Simulation summary

r2SCAN+rVV10 gives VHoO$_4$ (I4$_1$/amd) a volume of 13.0 Å³ per atom. When VHoO4 (I41/amd) is measured, the volume is 13.30 Å³/atom (diffraction). r2SCAN+rVV10 predicts that BiNaS$_2$ (C2/c) has a formation energy of -0.88 eV per atom. the study of doping limits (r2SCAN+rVV10, against HSE06's band edges) predicts that Cd$_4$Te$_2$SeS (Pc) has a n-type doping limit below the conduction-band bottom of -0.53 eV and a p-type doping limit above the valence-band top of -0.10 eV. DFT (r2SCAN) predicts that Pd3B (Cmcm) has a formation energy of -0.17 eV per atom. DFT (r2SCAN) gives Bi2O2S (Pnnm) a magnetic moment of 0.00 μB per atom. hybrid DFT (HSE06) predicts that MgBaO$_2$ (P3$_1$21) has a computed least direct gap of 4.82 eV. r2SCAN+rVV10 predicts that AlMn$_2$BiPbO$_8$ (Cm) has a volume of 12.5 Å³ per atom. DFT (r2SCAN) gives Sn$_2$TaTi$_2$C$_2$ (P$\bar{3}$m1) a density of 8.35 g/cm³, a cohesive energy of 6.23 eV/atom and a states at Fermi level of 0.448 per eV per atom. DFT (r2SCAN) predicts that Ti$_7$N$_8$ (Cmmm) has a volume of 9.9 Å³ per atom. DFT (r2SCAN) gives Ru$_2$YSi$_2$ (I4/mmm) a root-mean-square Fermi velocity of 5.86 10⁵ m/s, a plasma frequency along a of 4.24 eV, a plasma frequency along b of 4.24 eV and a plasma frequency along c of 5.54 eV. DFT (r2SCAN) predicts that ScZr2Pd2 (I4/mmm) has a mean surface energy of the equilibrium shape of 1.53 J/m², a flatness of the equilibrium shape of 1.04, an elongation of the equilibrium shape of 1, a sphericity of the equilibrium shape of 0.93 and a formation energy of a 5 nm particle of -0.414 eV per atom. hybrid DFT (HSE06) predicts that Mg$_2$K$_4$SiAs$_4$ (I$\bar{4}$2m) has a computed least direct gap of 2.42 eV. hybrid DFT (HSE06) predicts that Zr$_{16}$CoBr$_{31}$ (R3m) has a computed band gap of 0.99 eV. r2SCAN+rVV10 predicts that HgAg$_2$GeTe$_3$Se (Cm) has a shear modulus of 12 GPa and a Young's modulus of 32 GPa. DFT (r2SCAN) predicts that the (102) surface plane of Tc$_4$NbTi$_3$ (I4/mmm) has a work function of 3.93 eV. DFT (r2SCAN) predicts that ordered Ga$_{1.5}$Al$_{0.5}$O$_3$ (Ia$\bar{3}$) has a volume of 9.7 Å³ per atom. hybrid DFT (HSE06) gives AgC$_4$N$_3$ (Ima2) a computed least direct gap of 4.74 eV. RPBE gives Ta$_2$Sc$_5$N$_5$ (I4/mmm) (compare: mixture) a volume in RPBE of 13.20 Å³ per atom and a formation energy in RPBE of -1.362 eV per atom. G0W0 from r2SCAN gives Fr$_3$SbTe$_3$ (R3m) a computed band gap by G0W0 of 2.56 eV. DFT (r2SCAN) predicts that Pt$_4$KSi$_4$ (I422) has a shear modulus of 29 GPa and a Young's modulus of 82 GPa. r2SCAN+rVV10, against HSE06's band edges gives Li on Zn's site in Zn2SnO4 (P4122) a defect's acceptor level, above the valence-band top of 0.88 eV and a defect's deepest level, from the nearer band edge of 0.88 eV. r2SCAN+rVV10 predicts that ZnTl$_2$Te$_2$ (Ibam) has a binding energy of a hydrogen-like donor of 7.3 meV, an orbital radius of a hydrogen-like donor of 39.0 Å and a static permittivity that screens a point charge of 25.0. hybrid DFT (HSE06) gives LiSc2Ti2N5 (P42/n) a magnetic moment of 0.00 μB per atom. r2SCAN+rVV10 gives Al$_3$Y$_6$O (Cmc2$_1$) an elongation of the equilibrium shape of 1.02, a flatness of the equilibrium shape of 1.05, a share of the equilibrium shape on its main form of face of 19 %, a mean surface energy of the equilibrium shape of 1.22 J/m², a formation energy of a 5 nm particle of -0.628 eV per atom and a sphericity of the equilibrium shape of 0.97.